Calculated properties

## TiCuIn (F-43m)
GGA-PBE results
theoretical band gap: 0.0 eV

## KY2CuS4 (Cmcm)
GGA-PBEsol results
formation energy: -1.7 eV per atom

## Y2NCl3 (Ibam)
DD-r2SCANH with spin-orbit coupling results
theoretical band gap: 5.9 eV

## antifluorite dirubidium sulfide (Fm-3m)
r2SCAN+rVV10 results
density: 2.95 g/cm³
cohesive energy: 2.81 eV/atom
experiment: density 2.912 g/cm³ (given as specific gravity), cohesive energy 189 kcal/mol (antifluorite)

## β-cadmium(II) oxalate
r²SCAN results
density: 4.03 g/cm³
energy above competing phases: 86 meV/atom
cohesive energy: 5.23 eV/atom

## chromous oxide (I4/mmm)
r²SCAN results
largest atomic moment: 3.14 μB
magnetisation: 0.00 T
size of the spin polarisation at Fermi level: 0.0 %
lead of parallel spins over the best other order: -210 meV per magnetic atom

## Ni9Al2O12 (C2/m)
r2SCAN+U results
formation energy: -1.7 eV per atom

## delafossite silver nickel oxide (R-3m)
r2SCAN+U results
largest atomic moment: 1.26 μB
magnetisation: 0.25 T
size of the spin polarisation at Fermi level: 100 %
experiment: AgNiO2 (2H delafossite, charge-ordered tripled cell, P6322): ordered moment 1.552 μB (for Ni, 4 K, neutron powder diffraction)

## CaYMnH6 (F-43m)
GGA-PBE results
formation energy: -0.5 eV per atom

## TaNbCN (R3m), no spin
r²SCAN results
shear modulus: 174 GPa
Young's modulus: 442 GPa

## Na2ZnO2 (Ibam), compare: structure
RPBE results
volume in RPBE: 14.42 Å³ per atom
formation energy in RPBE: -1.242 eV per atom
experiment: Na2ZnO2 (phase not stated): formation enthalpy -188 kcal/mol (298 K)

## Sc7Ni6Sb7 (R3)
GGA-PBE results
formation energy: -0.9 eV per atom

## CsCu3Se3 (Pm-3n)
r²SCAN results
magnetic moment: 0.0 μB per atom

## EuPd (Cmcm)
r²SCAN results
density: 8.65 g/cm³
cohesive energy: 3.85 eV/atom
states at Fermi level: 0.97 per eV per atom

## Ca2HfGeO6 (P21/c)
GGA-PBE results
magnetic moment: 0.0 μB per atom

## U3Pt3Sn4 (I-43d)
GGA-PBE results
formation energy: -0.5 eV per atom

## KPtIn2 (Cmcm)
r²SCAN results
magnetic moment: 0.0 μB per atom

## Y3Si2C2 (Imma), spin-unpolarized
GGA-PBE results
volume: 18 Å³ per atom

## KMn2SbTe (I4mm)
r²SCAN results
magnetic moment: 0.0 μB per atom

## DyNiSn (Pnma)
r²SCAN results
density: 9.38 g/cm³
energy above competing phases: -43 meV/atom
states at Fermi level: 0.53 per eV per atom

## tetragonal perovskite rubidium calcium trifluoride
r2SCAN+rVV10 results
magnetic moment: 0.0 μB per atom

## KLaAlF7 (P21)
r2SCANh results
formation energy: -4.0 eV per atom

## KBiTi2O6 (R3)
r2SCAN+rVV10 results
density: 6.00 g/cm³
energy above competing phases: 11 meV/atom
cohesive energy: 5.75 eV/atom
experiment: K0.5Bi0.5TiO3 (alloy, tetragonal, P4mm): density 5.77 g/cm³ (ceramic, 298 K, X-ray density, powder XRD Rietveld)

## LaTiTaO6 (C2)
GGA-PBE results
formation energy: -3.2 eV per atom

## MnSnO3(OH) (Cc)
r2SCAN+rVV10 results
energy above competing phases: 40 meV/atom

## HfNbI6 (P-62m), no spin
r2SCAN+D4 results
formation energy: -0.8 eV per atom

## NiCoO2 (R-3m)
r²SCAN results
volume: 9 Å³ per atom

## Mn3FeSe5 (I-4m2)
r²SCAN results
density: 5.27 g/cm³
energy above competing phases: 73 meV/atom
cohesive energy: 3.68 eV/atom
states at Fermi level: 0.25 per eV per atom

## Tl2HgSiSe4 (I-42m)
HSE results
theoretical least direct gap: 1.32 eV

## Cs2SrMgF6 (Fm-3m)
GGA-PBE results
theoretical band gap: 6.8 eV

## Tl2OsBr6 (I4/mmm)
r2SCAN+rVV10 results
volume: 29 Å³ per atom

## B12Bi (R-3m), spin-unpolarized
r2SCAN+rVV10 results
bulk modulus: 69 GPa